Calculated properties

Calculations on wurtzite-derived Zn2PN3 (+1% (001) biaxial strain) with HSE yield a computed bandgap energy of 4.08 eV. Experiment gives unstrained Zn2PN3 (Cmc21) a band gap of 3.7 eV (powder, diffuse reflectance).

With MS-PBEl, we obtain for Pb4CdS2Se3 (R-3m, #166) (using the Pb4MgS2Se3 cell parameters) a computed bandgap energy of 0.62 eV.

With HSE06+D3, we obtain for Si2S3Se (P-1, #2) (ordered, space group P-1, 50% unlike pairs) a computed bandgap energy of 3.67 eV.

Calculations on As2S2Se (R-3m, #166) with rev-vdW-DF2 yield a computed bandgap energy of 0.64 eV. Experimentally, As2S2Se (amorphous) has an optical gap of 1.79 eV (298 K, glass; edge at 15% transmission, 0.178 cm thick (absorption about 8 cm-1), optical transmission).